α-quartz silicon dioxide by PET-MAD-S 1.6 (machine-learned potential) → volume 13 Å³/atom [expt.: volume 12.56 Å³/atom (diffraction)]
AlTaO4 in P2/c, (001) surface, 9.9 Å film by HSE06@PBE → ionization potential 8.0 eV
orthorhombic HfZr2TiS8 in C222, #21 by DFT (PBE) (remark: doubtful: it includes the strain energy of another functional's geometry) → formation energy -1.4 eV/atom
tetragonal PbBi(110) surface in P4/mmm, #123, slab thickness = 15.0 Å by PW91 (remark: doubtful: it includes the strain energy of another functional's geometry) → surface energy 0.3 J/m2
SrCl2 in Pnnm, Br substituting for Cl, 1 in 16 by HSE06@PBE → theoretical widest gap near the Fermi level 6.381 eV, theoretical gap between filled and empty levels 6.381 eV [expt.: undoped SrCl2 (Fm-3m): band gap 7.5 eV]
rhombohedral Ge2S3Se in R-3m, #166 by DFT (PBEsol) (remark: doubtful) → density of states within about 0.4 eV of the Fermi level 0.193 states/eV per atom
L11 NiCu by DFT (PBEsol) → volume 11 Å³/atom
orthorhombic Hf4C3N in Cmmm, #65, substitutional sulfur on the nitrogen site (SN), on 1 of 4 sublattice sites by PET-OMat-S (machine-learned potential) → substitution energy 1.9 eV